In the lab, unstrained Cu3PS4 (Pmn21) shows a volume of 17.52 Å³/atom (diffraction). enargite-type copper thiophosphate (-1% equibiaxial strain in (010)) was studied in PET-OMAD-S (machine-learned potential), where its volume equals 16.5 Å³/atom.